SnSi2CGe2 [P3m1], -2% uniaxial strain along [0001]; DFT-PBEsol; volume 19.3 Å^3/atom
Sc2InGa2N5 [R3m]; DFT (LDA); volume 10.5 Å^3/atom
HfZr3Si4 [Pm]; DFT-PBEsol; volume 17.2 Å^3/atom
lead zirconium titanium oxide Pb₂ZrTiO₆ [Amm2], -2.25% (001) biaxial strain; MACE-MPA-0 (machine-learned potential); volume 15.0 Å^3/atom
indium titanium oxide InTiO₃ [Pm3̄m]; DFT-PBE; volume 12.0 Å^3/atom
zinc-blende GaP [F-43m]; GFN1-xTB (tight binding); volume 22.5 Å^3/atom [lab value: volume 20.24 Å³/atom (diffraction)]
1T-TiSe₂ [P3̄m1], -0.8% (0001) biaxial strain; rev-vdW-DF2; volume 21.2 Å^3/atom [lab value: unstrained TiSe2 (P-3m1): volume 21.60 Å³/atom (diffraction)]
lithium strontium tin sulfide Li₂SrSnS₄ [I4̄2m]; DFT-PBE; volume 22.8 Å^3/atom [lab value: volume 21.94 Å³/atom (296 K, diffraction)]
Ag-Cu-Al compound AgCuAl [C2/m]; EAM (force field) (remark: doubtful: it relaxed to a cell whose proportions differ from the given one's by over 8%); volume 15.4 Å^3/atom
GeAs₂S₂Te₂ [R3m]; rev-vdW-DF2; volume 23.8 Å^3/atom
W [Pm3̄n]; DFT-r2SCAN; volume 16.2 Å^3/atom [lab value: volume 16.42 Å³/atom (diffraction)]
wurtzite ZnO; DFT-PBEsol; volume 11.9 Å^3/atom [lab value: volume 11.90 Å³/atom (293 K, diffraction)]
Hg₅SeTe₄ [Imm2]; DFT-r2SCAN; volume 34.3 Å^3/atom
cesium lithium bismuth oxide CsLiBi₂O₆ [R3]; MACE-MPA-0 (machine-learned potential); volume 15.7 Å^3/atom
BaSnHf2O6 [P4/mmm]; DFT (LDA); volume 13.7 Å^3/atom
Ba2ZrTiO6 [Fm-3m], started as R3m; DFT-PBEsol; volume 13.6 Å^3/atom